DFT results

In the lab, K2TeO3 (P-3) shows a volume of 20.11 Å³/atom (diffraction). With HSE06, we obtain for potassium tellurite (P$\bar{3}$, No. 147) a cell volume per atom of 20.6 Å³/atom.

Calculations on Sr2NCl (R-3m) with HSE06+D3 yield a calculated direct gap E$_{g}$^dir of 2.85 eV, a volumetric mass density of 4.25 g cm⁻³ and a signed distance to the hull of all other phases (positive above) of -113 meV/atom.

Calculations on Li$_{2}$BaSiTe$_{4}$ (I$\bar{4}$2m, No. 121) with strained cells' stresses (r2SCAN) yield a P-wave modulus (AMSET input) of 48 GPa.

Calculations on a (1 0 0)-oriented surface of Ca$_{4}$Au$_{5}$Ge$_{3}$ (calcium gold germanide) (Cm, No. 8) with r²SCAN yield a surface energy σ of 0.78 J/m2.

Calculations on sinhalite (MgAlBO$_{4}$) with Slack's formula on r2SCAN's elastic constants yield a κ$_{lat}$ at 300 K from Slack's equation of 19.4 W m-1 K-1.

With r2SCANh, of the electrons alone, at long wavelengths, we obtain for Rb2TiCl4F2 (C2/m) a double refraction of 0.143 and a n of 1.612.

Calculations on the La$_{3}$Ge$_{2}$Cl (1 0 3) surface (Immm, No. 71) with r²SCAN yield an electron work function of 3.23 eV.

Calculations on a (0 1 0)-oriented surface of Sc$_{5}$As$_{2}$ (scandium arsenide) (C2/c, No. 15) with r²SCAN yield an electron work function of 3.50 eV.

Calculations on Y$_{3}$Th intermetallic (P6$_{3}$/mmc, No. 194) with r²SCAN yield a formation energy of 0.07 eV/atom.

With r2SCAN, with independent particles, we obtain for ZrIrSn intermetallic (P$\bar{6}$2m, No. 189) (gap: HSE06) a thickness giving an optical density (OD) of 3 at a wavelength of 193 nm of 46 nm, a Re(ñ) of the film at 193 nm of 1.70 and a k$_{film}$(193 nm) of 2.31.

With r²SCAN, we obtain for LuCuGe (lutetium copper germanide) (P$\bar{6}$m2, No. 187) an rms Fermi velocity of 7.22 10⁵ m/s, a ħω_p,a of 4.04 eV, a plasma frequency along the b axis of 4.04 eV and an ω$_{p}$,c of 7.57 eV.

With optB86b-vdW, we obtain for Nb$_{3}$MoS$_{8}$ (niobium molybdenum sulfide) (Pm, No. 6) a volumetric mass density of 4.64 g cm⁻³, a signed distance to the hull of all other phases (positive above) of 13 meV/atom and a total density of states (TDOS) at E$_{F}$ of 0.67 per eV per atom.

With r²SCAN, we obtain for the indium disilicate (1 0 0) surface (P2$_{1}$/c, No. 14) a surface energy σ of 1.31 J/m2.

With r2SCAN+rVV10, we obtain for ordered CdTe$_{0.8}$Se$_{0.2}$ (R3m, No. 160) a volumetric mass density of 5.74 g cm⁻³, a signed distance to the hull of all other phases (positive above) of 11 meV/atom and an E$_{coh}$ of 2.48 eV/atom.

With HSE06, we obtain for CuAl$_{3}$P$_{2}$Se$_{2}$ (P$\bar{4}$m2, No. 115) a cell volume per atom of 21.2 Å³/atom.

With r2SCAN+rVV10, we obtain for GaSn$_{2}$Bi intermetallic (I$\bar{4}$2d, No. 122) a cell volume per atom of 33.3 Å³/atom.

With Boltzmann equation in r2SCAN, we obtain for SrGa12O19 (P63mc) a ratio of coherence conductivity κ$_{c}$ to total lattice thermal conductivity κ$_{L}$ at 300 K (BTE with the r2SCAN functional) of 37.70 % and a mean fractional phonon linewidth ⟨Γ/ω⟩ at T = 300 K from r²SCAN of 4.9 %.

Calculations on BeSnAsP (Cc) (temperature: 300) with HSE06 yield a c-axis κ$_{l}$ at T = 300 K obtained by solving the BTE at the HSE06 level of 32.10 W m-1 K-1.

With r²SCAN, we obtain for a (2 1 1)-oriented surface of LuNi$_{4}$As$_{2}$ (lutetium nickel arsenide) (P4$_{2}$/mnm, No. 136) (NSP calculation) an electron work function of 4.38 eV.

Calculations on a (1 1 1)-oriented surface of GdNiSi$_{3}$ (gadolinium nickel silicide) (Cmmm, No. 65) with r2SCAN+rVV10 yield a surface energy σ of 1.73 J/m2.

Calculations on a (1 0 0)-oriented surface of Ca$_{3}$ZnO (calcium zinc oxide) (Cmcm, No. 63) with r²SCAN yield an electron work function of 2.85 eV.

With r²SCAN, we obtain for TiGe (titanium germanide) (Pnma, No. 62) (NSP calculation) a cell volume per atom of 15.9 Å³/atom.

With r²SCAN, we obtain for pyrite-type GeN$_{2}$ (Pa$\bar{3}$, No. 205) a κ$_{L}$ along a at 300 K (BTE, r2SCAN) of 77.26 W m-1 K-1, a b-axis κ$_{l}$ at T = 300 K obtained by solving the BTE with the r²SCAN functional of 77.26 W m-1 K-1, a c-axis phonon thermal conductivity κ$_{ph}$ at T = 300 K (Boltzmann transport equation, r²SCAN meta-GGA) of 77.26 W m-1 K-1, a phonon MFP at 50% of cumulative κ$_{L}$ at 300 K from the Boltzmann transport equation with r2SCAN of 397.5 nm, an isotope-pure κ$_{ph}$ at T = 300 K, averaged over directions (BTE, r2SCAN) of 85.58 W m-1 K-1 and a Γ$_{4ph}$/Γ$_{total}$ of heat-carrying phonons at 300 K (r2SCAN, BTE) of 2.0 %.

Calculations on Sr$_{5}$Ti$_{5}$O$_{13}$ (strontium titanium oxide) (P$\bar{1}$, No. 2) with r²SCAN yield a ⟨ε$_{2}$^inter⟩ (λ = 800–2500 nm) of 6.1, a spectrally averaged (700–1350 nm) volume-normalised absorption of a small nanosphere in water of 14.7 μm² per μm³ and a spectrally averaged (400–700 nm) volume-normalised absorption of a small nanosphere in water of 8.4 μm² per μm³.

Calculations on a (01$\bar{1}$2)-oriented surface of PdSnF$_{6}$ (palladium tin fluoride) (R$\bar{3}$, No. 148) with r²SCAN yield a VBM depth below vacuum of 8.71 eV.

With derived from AMSET without the carriers' screening of phonons (r2SCAN's bands fitted to HSE06's, with spin-orbit coupling), and from the phonons' Boltzmann equation (r2SCAN), we obtain for Sr$_{3}$AlO$_{4}$F (I4/mcm, No. 140) a figure of merit zT at 600 K and optimal electron doping, with κ$_{l}$ scaled from its 300 K value of 0.062.

With r²SCAN, we obtain for Lu3Sb2Se (Immm) a formation energy of -1.42 eV/atom.

Calculations on the Bi$_{2}$GeTe$_{4}$ (11$\bar{2}$0) surface (R3m, No. 160) with r2SCAN+rVV10 yield a surface energy σ of 0.54 J/m2.

In experiments on LiInSe2 (Pna21), the band gap is 2.83 eV (298 K). With HSE06, we obtain for chalcopyrite LiInSe2 (I-42d) a calculated VBM–CBM gap of 2.60 eV.

With r²SCAN, we obtain for Al$_{5}$Sb$_{3}$Te$_{3}$ (Cm, No. 8) a d$_{h}$ of 1.52 pC/N, a max. piezoelectric shear coefficient d$_{shear}$ of 1.4 pC/N and a largest squared coupling factor of the thickness-shear mode of 0.1 %.

With HSE06, we obtain for Ca$_{2}$VO$_{3}$ (calcium vanadium oxide) (Immm, No. 71) a calculated VBM–CBM gap of 0.41 eV.

Calculations on Ni2GeO4 (Fd-3m) with r²SCAN yield a volumetric mass density of 6.07 g cm⁻³, a signed distance to the hull of all other phases (positive above) of -47 meV/atom and an E$_{coh}$ of 5.01 eV/atom.